Calculated properties

Q: What does PET-MAD-S 1.6 (machine-learned potential) give for La2NCl3 (space group Ibam) (-0.5% (001) biaxial strain)?
A: The average volume per atom is 24.3 Å3/atom.

Q: What does DFT (PBEsol) give for CoPt (space group Pmma)?
A: The average volume per atom is 12.9 Å3/atom.
As measured, CoPt (P4/mmm) has a volume of 13.34 Å³/atom (diffraction).

Q: What does DFT (r2SCAN) give for ordered Ga0.5Al0.5P (space group P3m1) (ordering with P3m1 symmetry, 12% of pairs unlike)?
A: The average volume per atom is 20.6 Å3/atom.

Task: estimate the MACE-MPA-0+D3(BJ) (machine-learned potential) result for SnSi2O6 (space group C2) (under uniaxial strain of +1% in the [100] direction).
Answer: average volume per atom 14.2 Å3/atom

Task: estimate the rigid-ion Morse (force field) result for Ti2SnO6 (space group C222).
Answer: average volume per atom 20.7 Å3/atom

Q: What does DFT (PBE) give for Mg2CdZn2O5 (space group R3m) (under uniaxial strain of +1% in the [11-20] direction)?
A: The average volume per atom is 13.2 Å3/atom.

Q: What does PET-OMAD-S (machine-learned potential) give for Ti5Nb (space group Pmm2)?
A: The average volume per atom is 16.7 Å3/atom.

Q: What does WC give for WZ AlAs?
A: The average volume per atom is 23.3 Å3/atom.
Measurements on AlAs (F-43m) find a volume of 22.67 Å³/atom (diffraction).

Q: What does DFT (PBE) give for ZnGeN2 (space group R3m)?
A: The average volume per atom is 11.9 Å3/atom.
As measured, ZnGeN2 (Pna21) has a volume of 11.40 Å³/atom (diffraction).

Q: What does DFT (PBE) give for ordered GeTe0.5Se0.5 (space group R3m)?
A: The average volume per atom is 25.9 Å3/atom.

Task: estimate the PET-OMat-S (machine-learned potential) result for Hf2TiSiO8 (space group I-4m2) (under uniaxial strain of +2.4% in the [110] direction).
Answer: average volume per atom 11.7 Å3/atom

Q: What does TPSS give for ordered MgTe0.5S0.5 (space group P4/mmm)?
A: The average volume per atom is 22.4 Å3/atom.

Task: estimate the PET-OMAD-S+D3(BJ) (machine-learned potential) result for BeZnO2 (space group P3m1).
Answer: average volume per atom 9.0 Å3/atom

Task: estimate the DFT-LDA result for Nb4CS3 (space group P3m1).
Answer: average volume per atom 14.1 Å3/atom

Q: What does DFT (PBEsol) give for nickeline (NiAs)?
A: The average volume per atom is 13.9 Å3/atom.
When it is measured, the volume is 14.07 Å³/atom (diffraction).

Q: What does SevenNet-l3i5 (machine-learned potential) give for Ca2BiNbO6 (space group I4/m)?
A: The average volume per atom is 14.5 Å3/atom.

Q: What does GFN1-xTB (tight binding) give for Ga2Al3P3As2 (space group R3m) (-0.75% (0001) biaxial strain)?
A: The average volume per atom is 21.8 Å3/atom.

Task: estimate the DFT (PBE) result for wurtzite InP (space group P63mc).
Answer: average volume per atom 26.4 Å3/atom
As measured, InP (F-43m) has a volume of 25.41 Å³/atom (diffraction).

Q: What does PET-OMat-S (machine-learned potential) give for Ba-122 (BaFe2As2) (under uniaxial strain of +1.6% in the [001] direction)?
A: The average volume per atom is 20.3 Å3/atom.
When unstrained BaFe2As2 (I4/mmm) is measured, the volume is 20.43 Å³/atom (293 K, diffraction).

Q: What does DFT (PBEsol) give for B1 InN?
A: The average volume per atom is 12.5 Å3/atom.
In experiments on InN (P63mc), the volume is 15.39 Å³/atom (diffraction).

Q: What does DFT (PBEsol) give for CuAlAs2P2 (space group C2)?
A: The average volume per atom is 18.6 Å3/atom.

Task: estimate the rigid-ion Morse (force field) result for SrCu2O2 (space group I41/amd) (-2% (110) biaxial strain) (remark: doubtful: it relaxed to a cell whose proportions differ from the given one's by over 8%).
Answer: average volume per atom 13.5 Å3/atom

Q: What does MACE-MPA-0+D3(BJ) (machine-learned potential) give for Y3Si6N11 (space group P4bm)?
A: The average volume per atom is 11.8 Å3/atom.

Q: What does PET-OMat-S (machine-learned potential) give for Fe4Pt3Pd (space group Cmmm) (+0.5% (010) biaxial strain)?
A: The average volume per atom is 14.0 Å3/atom.

Task: estimate the r²SCAN+rVV10 result for In8Te2Se3S3 (space group P3m1).
Answer: average volume per atom 29.7 Å3/atom

Task: estimate the DFT (r2SCAN) result for ordered Mg0.5Zn0.5O (space group R-3m) (under uniaxial strain of -2.25% in the [0001] direction).
Answer: average volume per atom 9.4 Å3/atom

Task: estimate the DFT (r2SCAN) result for TlSnF3 (space group Pm-3m).
Answer: average volume per atom 20.1 Å3/atom

Task: estimate the DFT (PBEsol) result for Ge3Hf3N8 (space group R3).
Answer: average volume per atom 13.3 Å3/atom

Q: What does DFT-LDA give for beta-Pd3Mg?
A: The average volume per atom is 14.4 Å3/atom.

Q: What does optB86b-vdW give for Co2Ag2AlAs (space group P3m1) (+4.5% uniaxial strain along [0001])?
A: The average volume per atom is 15.3 Å3/atom.

Q: What does MACE-MPA-0 (machine-learned potential) give for NbMoN2 (space group P-6m2) (15 GPa)?
A: The average volume per atom is 10.2 Å3/atom.

Q: What does DFT (PBEsol) give for In5Sb4Bi (space group R3m)?
A: The average volume per atom is 35.3 Å3/atom.